formula  symmetry  system  theory  remark  result  experiment
Ga2InTeSe2  P3m1, #156  +1.2% (0001) biaxial strain  MACE-MPA-0+D3(BJ) (machine-learned potential)  -  lowest zone-centre optic mode frequency (negative when imaginary) 17.34 cm^-1  -
KBrCl2  R-3m, #166  -  HISS  -  computed minimum direct band gap 4.666 eV; hole eff. mass (directional harmonic avg.) 1.929 m0; C11 13.81 GPa; C12 13.05 GPa; C13 7.25 GPa; C33 27.72 GPa  -
InZnCuSe3  Cm, #8  -  PET-OMat-S+D3(BJ) (machine-learned potential)  without LO-TO splitting  highest optical phonon frequency at Γ 230 cm^-1  -
Ba2SrCaAg  P4/mmm  -  DFT-r2SCAN  -  near-Fermi-level density of states (DOS, window half-width ≈ 0.2 eV) 0.976 states/eV per atom; unscreened plasma energy averaged over polarisation directions 2.296 eV; ω_p (basal plane) 2.360 eV; free-carrier plasma energy in the c direction 2.161 eV; product of resistivity and electron mean free path, averaged over directions 38.25 10⁻¹⁶ Ω m²; resistivity–mean free path product in the basal plane 37.84 10⁻¹⁶ Ω m²  -
AgBaSi3  I4mm, #107  -  DFT-r2SCAN  -  electrical resistivity at 300 K 21.9 uOhm cm  -
SrBaSi  P42/mmc  -  SevenNet-0 (machine-learned potential)  -  V/N 40.0 Å³/atom  -
Sr3Ba3As2PBr3  Cm, #8  biaxially strained by +3.6% in the (010) plane, cell otherwise fixed  DFT-r2SCAN  -  mean nearest-neighbour (NN) spacing 3.218 Å; minimum first-shell distance around Ba 3.195 Å; longest Ba bond length in the first coordination shell 3.660 Å  -
Zr3Au2In  P4/mmm  -  r²SCAN+rVV10+SOC  -  near-Fermi-level density of states (DOS, window half-width ≈ 0.2 eV) 0.832 states/eV per atom  -
ZnCd3SeTe3  R3m, #160  -  Stillinger-Weber (force field)  without LO-TO splitting  highest optical phonon frequency at Γ 287 cm^-1  -
Mo4HfSc  F-43m, #216  -  DFT-HSE06  without LO-TO splitting  highest optical phonon frequency at Γ 318 cm^-1  -
Zn2PtSc3  P-3m1, #164  -  DFT-r2SCAN  -  formation energy per atom -0.76 eV/atom  -
Al3InAsSb3  Cm, #8  -  r²SCAN+D3(BJ)  doubtful  mean high-frequency relative permittivity 10.72; directionally averaged long-wavelength refractive index 3.275  -
Zr3MgN  Pm-3m, #221  -  DFT-r2SCAN  without LO-TO splitting  highest optical phonon frequency at Γ 518 cm^-1  -
BiAuRb2  Cmcm, #63  -  MACE-MPA-0 (machine-learned potential)  -  lowest zone-centre optic mode frequency (negative when imaginary) 20.97 cm^-1  -
MnP-type WP  -  -  PET-OMAD-S (machine-learned potential)  -  V/N 14.3 Å³/atom  volume 14.39 Å³/atom (diffraction)
Ga7P2As5  R3m, #160  -  DFT-r2SCAN  -  hole eff. mass (directional harmonic avg.) 0.158 m0  -
MgCd2Se2Te  Cmc21  -  DFT (LDA)  doubtful: it includes the strain energy of another functional's geometry  formation energy per atom -0.67 eV/atom  -
RbSc2Br7  Cmmm  -  DFT-PBEsol  doubtful  hole eff. mass (directional harmonic avg.) 1.447 m0  -
Sn3S3Se2Te  P3m1, #156  -  r²SCAN+rVV10  -  compression modulus 32 GPa  -
LaCo2B2  I4/mmm  -  BEEF-vdW  -  near-Fermi-level density of states (DOS, window half-width ≈ 0.2 eV) 0.450 states/eV per atom; unscreened plasma energy averaged over polarisation directions 3.684 eV; ω_p (basal plane) 3.327 eV; free-carrier plasma energy in the c direction 4.311 eV; product of resistivity and electron mean free path, averaged over directions 14.88 10⁻¹⁶ Ω m²; resistivity–mean free path product in the basal plane 17.93 10⁻¹⁶ Ω m²  -
WAl2O6  P-31m, #162  -2.4% (0001) biaxial strain  DD-r²SCANH  -  computed minimum direct band gap 5.103 eV  -
wurtzite InSb  P63mc  +4.5% shear strain between [0001] and [1-100]  DFT-r2SCAN  doubtful: the gap is so narrow that the bands may be crossed or inverted  computed band gap E_g 0.08 eV  unstrained InSb (sphalerite, F-43m): band gap 0.17 eV (300 K, direct)
SnBaK2I6  R3, #146  -  DFT-HSE06  -  lowest zone-centre optic mode frequency (negative when imaginary) 29.22 cm^-1  -
Ga4PAs2Sb  I-4, #82  under uniaxial strain of -2% in the [110] direction  r²SCAN+rVV10+SOC  -  computed band gap E_g 0.65 eV  -